ScHfN₂ (Fd-3m, No. 227) by r2SCAN, for the best-conducting or the mean polarisation -> energy of the first plasmon for the polarisation of highest conductivity or averaged over polarisations 2.52 eV
YPd₂Si₂ (I4/mmm, No. 139) by linear response in r2SCAN -> EPC constant λ 0.38
Th2RuN3 (Immm) by r²SCAN -> magnetic moment 0.00 μB/atom
CaAl₂Sb₂O₇ (R32, No. 155) by r²SCAN -> magnetic moment 0.00 μB/atom
Ca₃V₂O₈ (C2/m, No. 12) by r²SCAN -> volume 12.9 Å³ per atom
Li₂AgGe (Fm-3m, No. 225) by PBE -> E_f -0.25 eV per atom
ScB₂C (R-3m, No. 166) by r²SCAN -> E_f -0.50 eV per atom
Ca₃B₂N₄ (R-3m, No. 166) by r²SCAN -> high-frequency dielectric constant 3.97, frequency of the lowest-lying optical mode 81 cm⁻¹, highest zone-centre phonon wavenumber with the longitudinal-optical (LO) correction 1821 cm⁻¹, polar coupling factor 1/ε(∞) − 1/ε(0) 0.187
KZnScTe₃ (Cmcm, No. 63) by r2SCAN, of the electrons alone -> refractive index 2.675, optical birefringence 0.639
Zr5Sb3I (P63/mcm) by r2SCAN+rVV10 -> calculated band gap 0.00 eV
ZnBe₄Se₅ (I-4m2, No. 119), temperature: 300, bands: hse06, carriers: holes, doping: 19 by r2SCAN's bands fitted to HSE06's (with spin-orbit coupling) -> SOC-included HSE06 gap of the input bands 3.27 eV
orthorhombic GeS (Pnma) by r2SCAN+rVV10 -> magnetic moment 0.00 μB/atom
SrNiPbSn3 (Cmcm) by PBE -> volume 26.0 Å³ per atom
Na₂SrHgAs₂ (Pmc2₁, No. 26), temperature: 300 by Boltzmann equation in PET-MAD, on a structure that the potential relaxed and DFT didn't -> direction-averaged lattice thermal conductivity at 300 K from the phonon BTE with a machine-learning interatomic potential 0.48 W/m-K, maximum directional lattice thermal conductivity κ_lat at T = 300 K (BTE with MLIP force constants) 0.61 W/m-K, phonon thermal conductivity κ_ph in the direction where it is lowest, from the Boltzmann equation with an ML potential at 300 K 0.33 W/m-K, κ_L anisotropy (max/min) at 300 K from the phonon BTE with an ML potential 1.83, direction-averaged LTC in the isotopically pure limit at 300 K (MLP-based phonon BTE) 0.48 W/m-K, average phonon linewidth-to-frequency ratio at 300 K from the Boltzmann transport equation with a machine-learned interatomic potential 6.2 %
Th₃CoBe₂Al₃ (P-62m, No. 189) by r²SCAN -> electrical resistivity of a square nanowire 8 nm wide at 300 K (r2SCAN) 76.4 micro-ohm cm
GaI (Cmcm, No. 63) by r2SCAN, of the electrons alone, at long wavelengths -> optical birefringence 0.110, refractive index 3.060
Li₃Cu (Pm-3m, No. 221) by isotropic Eliashberg theory in PBEsol -> superconducting transition temperature from isotropic Eliashberg theory 0.4 K
NaLiTmTl5 (P4/mmm) by r²SCAN -> density 9.70 g/cc, E_compound − E_competing phases 63 meV/atom, density of states at the Fermi level 0.45 per eV per atom
KTlTe₃ (C2/c, No. 15), gap: own, wavelength: 2000, thickness: 500 by r2SCAN+rVV10 with independent particles and r2SCAN+rVV10's gap, at long wavelengths -> index of refraction n(λ → ∞) at the independent-particle level 4.04, long-wavelength birefringence in the independent-particle approximation 1.889
FePS (P2₁/c, No. 14) by Slack's formula on r2SCAN's elastic constants -> lattice thermal conductivity at 300 K from the Slack model 65.8 W/m-K
MgHfBi (I4/mmm, No. 139) by r2SCAN, from the Fermi surface -> mean plasma frequency 4.46 eV
Pd₂TeI₂ (Cccm, No. 66) by r2SCAN+rVV10 -> E_f -0.23 eV per atom
Na₂Sb(AsF₆)F₆ (R-3, No. 148) by a symmetry test for piezoelectricity -> largest ratio of the squared effective piezoelectric coefficient e31,f to the absolute permittivity 0.0 GPa, d_h 0.0 pC/N, largest shear component of the piezoelectric tensor d_ij 0.0 pC/N, k²_max (thickness-shear mode) 0.0 %
antifluorite Na2S (Fm-3m) by PBEsol -> volume 22.9 Å³ per atom [expt.: volume 23.39 Å³/atom (diffraction)]